Computed values

HSE06 gives K4ZnBi2 (space group C2221, orthorhombic) a calculated E$_g$^dir of 0.91 eV.
HSEsol predicts that chalcopyrite BeSiAs$_2$ has a calculated E$_g$^dir of 1.55 eV, a bandgap calculated with spin–orbit coupling (SOC) of 1.44 eV, a mass density of 4.19 g cm⁻³ and an E$_{hull}$ (compound itself excluded from the hull) of -118 meV per atom.
HSE06 predicts that SnZnCu$_2$Te$_2$Se$_2$ (space group C2) has a calculated E$_g$^dir of 0.60 eV.
HSE06 gives Sc4In2O9 (space group P-3c1) a calculated E$_g$^dir of 5.47 eV, a bandgap calculated with spin–orbit coupling (SOC) of 5.46 eV, a mass density of 5.11 g cm⁻³ and an E$_{hull}$ (compound itself excluded from the hull) of 46 meV per atom.
r2SCAN0 predicts that GaMgF$_5$ (space group P1) has a calculated E$_g$^dir of 9.58 eV, a mass density of 3.77 g cm⁻³ and an E$_{hull}$ (compound itself excluded from the hull) of 54 meV per atom.
HSE06 predicts that GdNbO4 (space group C2/c) has a calculated E$_g$^dir of 5.37 eV. Measurements on it find a band gap of 4.93 eV (monoclinic fergusonite, powder, UV-vis diffuse reflectance).
HSEsol gives ZnBaOSe (space group Cmcm) a calculated E$_g$^dir of 2.99 eV, a mass density of 6.12 g cm⁻³ and an E$_{hull}$ (compound itself excluded from the hull) of 23 meV per atom.
HSE06 predicts that calcium-ferrite-type Ga$_2$CaO$_4$ (space group Pnma) has a calculated E$_g$^dir of 5.18 eV.
r2SCAN gives scheelite-type YAsO$_4$ (space group I4$_1$/a) a calculated E$_g$^dir of 4.91 eV.
HSE06 gives AlGaN$_2$ (space group P3m1) a calculated E$_g$^dir of 4.05 eV.
HSE06 gives TiTlRbO$_3$ (space group Cmcm) a calculated E$_g$^dir of 4.24 eV.
HSE06 predicts that CeBaN$_2$ (space group P6$_3$/mmc) has a calculated E$_g$^dir of 1.70 eV and a bandgap calculated with spin–orbit coupling (SOC) of 1.49 eV.
HSE06 predicts that Ga$_2$InN$_3$ (space group Cmc2$_1$) has a calculated E$_g$^dir of 2.20 eV.
HSE06 gives BeMgSe$_2$ (space group I$\bar{4}$2d) a calculated E$_g$^dir of 3.63 eV and a bandgap calculated with spin–orbit coupling (SOC) of 3.51 eV.
HSE06+D3 gives α-HIO$_3$ a calculated E$_g$^dir of 4.79 eV, a mass density of 4.78 g cm⁻³ and an E$_{hull}$ (compound itself excluded from the hull) of 3 meV per atom. Experiment gives it a density of 4.6 g/cm³ (α, single crystal).
HSE06 predicts that BiPbO$_2$Br (space group I4mm) has a calculated E$_g$^dir of 2.90 eV. Measurements on BiPbO2Br (alloy, I4/mmm) find a band gap of 2.47 eV (optical absorption edge).